DFT results

Crystal, Symmetry, System, Functional, Remark, Magnetic moment [μB/atom], experiment
RbNiP3O9, P-6c2, -, PBE+U, -, 0.00, -
YRu3GaBi, "P-6m2, #187", -, r2SCAN, doubtful, 0.27, -
Li10CoSn3O12, "C2, #5", -, r2SCAN, -, 0.12, -
CsCoCrF6, "C2/m, #12", -, r2SCAN, -, 0.33, -
LiMnNbO4, "Imma, #74", -, LDA, not the ground state, 0.52, -
"cubic cobalt(II,III) oxide", -, -, PBE+U, not the ground state, 1.47, -
CdNiS2, R3m, -, PW91, -, 0.29, -
HfWTi2O8, "Cmm2, #35", -, PBEsol+U, -, 0.16, -
Co2FeAl, "Cmcm, #63", -, SCAN, -, 1.25, "Co2FeAl (L2_1 Heusler, partly disordered, Fm-3m): saturation moment per atom 1.323 μB (SQUID magnetometry)"
Mn2Ge2Se3Te, "Pm, #6", -2.4% strain applied along the [100] axis, rev-vdW-DF2, -, 1.19, -
Fe2CoAl, "P4/mmm, #123", -, revPBE, -, 1.40, -
CoNi2Cu, "P2/m, #10", -, PBE, -, 0.67, -
TaV2MoS6, "R3, #146", -, r2SCAN, doubtful, 0.30, -
Fe2Pt3Ni3, "P-4m2, #115", -, LDA, -, 1.14, -
Sc2FeAlO6, "P4/mmm, #123", under 12 GPa pressure, RPBE, -, 0.16, -
MnFeNi6, "P4/mmm, #123", -, optB86b-vdW, -, 1.20, -